Computed values

Compound; Symmetry; Case; Functional; Volume per atom [Å3/atom]; measured
Cu6 Ir1 Rh1; P-6m2; at 12 gigapascals; MACE-MPA-0 (machine-learned potential); 11.9; -
LaGa2; P6/mmm; -; GGA-PBE; 24.2; volume 23.79 Å³/atom (diffraction)
rock-salt scandium nitride; Fm-3m; -; GGA-PBE; 11.5; volume 10.94 Å³/atom (diffraction)
N2 Nb1 Ti1; R3m; -; PET-OMAD-S (machine-learned potential); 12.4; -